A P dopant on a C site (next to 3 Si and 1 Ta) in TaSiC2 (P3m1) (5.56% P doping) was studied in DFT-PBEsol, where its density of states within about 0.4 eV of the Fermi energy equals 0.333 states/eV per atom.

A sheet of CuInTe2 (P-4m2) (3 layers) was studied in PBEsol+D3(BJ), where its calculated smallest valence-to-conduction band gap at the same k-point equals 0.253 eV. Experimentally, bulk CuInTe2 (chalcopyrite, I-42d) has a band gap of 0.95 eV (298 K).

Within RPBE, a substitutional Si impurity in a sheet of carbon (5.56% Si doping) (remark: doubtful) is found to have a valence band maximum below the vacuum level of 4.01 eV.

calcium digermanide (11-20) (P-3m1) (t_film = 10.1 Å) was studied in PET-OMAD-S (machine-learned potential), where its specific surface energy equals 0.73 J m⁻².

The (001) surface of Mo (Im-3m) (7.8 Å film) was studied in EAM (force field), where its specific surface energy equals 2.47 J m⁻². Measurements on Mo (bcc, Im-3m) find a mean surface energy of 2.2 J/m².

Within DFT-PBE, SnTiSr2O6 (100) (I4/m) (t_film = 8.5 Å) is found to have a calculated VBM–CBM gap of 2.37 eV.

Within DFT-PBEsol, Ga2Pd2Ce (100) (P4/nmm) (t_film = 4.2 Å) (remark: doubtful) is found to have a density of states within about 0.2 eV of the Fermi energy of 2.504 states/eV per atom.

rock-salt zirconium(IV) carbide (001) (t_film = 9.4 Å) was studied in DFT-PBE, where its density of states within about 0.2 eV of the Fermi energy equals 0.154 states/eV per atom.

manganese bismuthide (10-10) (P6_3/mmc) (t_film = 11.0 Å) was studied in DFT-PBEsol, where its specific surface energy equals 0.84 J m⁻².

Nb2O5 (Pbam) was studied in revPBE (remark: doubtful: it includes the strain energy of another functional's geometry), where its formation enthalpy equals -2.56 eV atom⁻¹. Experiment gives Nb2O5 (phase not stated) a formation enthalpy of -462.96 kcal/mol (298 K).

Within PBE+D3(BJ), a neutral I monovacancy in antimony(III) iodide (P-31m) (supercell size: 24 atoms, chemical potential limit: I-rich) is found to have a defect formation energy of 2.17 eV.

Within r²SCAN+D3(BJ), Mg3Sb2 (C2/m) (under -2% of biaxial strain in the (10-10) plane) is found to have a calculated maximum gap around the Fermi energy of 0.347 eV and a calculated energy gap between occupied and unoccupied states of 0.347 eV. When unstrained Mg3Sb2 (hexagonal, P-3m1) is measured, the band gap is 0.82 eV.

Within DFT (LDA), the (110) surface of zinc-blende SiGe (F-43m) (4.0 Å film, hydrogen-capped) is found to have a valence band maximum below the vacuum level of 5.16 eV.

The (100) surface of IrCuAl4 (I422) (12.1 Å film) was studied in PET-MAD-S 1.6 (machine-learned potential), where its specific surface energy equals 1.80 J m⁻².

A neutral Bi monovacancy in tetragonal bismuth(III) oxybromide (cell size N_atoms = 24) was studied in r²SCAN+D3(BJ), where its calculated maximum gap around the Fermi energy equals 2.768 eV and its calculated energy gap between occupied and unoccupied states equals 0.000 eV. In experiments on undoped BiOBr (P4/nmm), the band gap is 2.92 eV (experimental value quoted from Springer Materials).

ZnHgCdSe3 (11-20) (P3m1) (t_film = 8.4 Å) was studied in DFT-HSE06, where its calculated VBM–CBM gap equals 2.05 eV.

Within DFT (LDA), Ga2In4AsP2Sb3 (P1) is found to have a formation enthalpy of -0.17 eV atom⁻¹.

A neutral Al monovacancy (site 1 of 2) in GaAl3O6 (R-3) (vs. pure elements, 40 atoms/cell) was studied in PBE+D3 (remark: doubtful: it includes the strain energy of another functional's geometry), where its defect formation energy equals 12.25 eV.

Within DFT-PBE, CuAu-I AlGaAs2 (remark: doubtful) is found to have a static dielectric constant of 13.9.

Within rev-vdW-DF2, a sheet of 1T-PtS2 (P-3m1) (3 layers) is found to have an electron affinity of 5.09 eV.

A neutral vanadium monovacancy in VFe2N3 (P3m1) (vs. pure elements, 24 atoms/cell) was studied in MACE-MPA-0 (machine-learned potential), where its defect formation energy equals 2.82 eV.

Within DFT-PBE, a neutral Sb-on-Al antisite (site 2 of 3) in Al3Ga3As5Sb (P1) (vs. pure elements, 24 atoms/cell) (remark: doubtful) is found to have a defect formation energy of 2.14 eV.

Within DFT-PBE, ScYN2 (C2/m) (remark: doubtful: it includes the strain energy of another functional's geometry) is found to have a formation enthalpy of -1.99 eV atom⁻¹.

Within DFT-PBE, a film with its surfaces parallel to the (11-20) planes of ZnMgO2 (t_film ≈ 8 Å, surface ∥ parent {110}_cubic, outermost Mg → Ni) is found to have a valence band maximum below the vacuum level of 5.20 eV.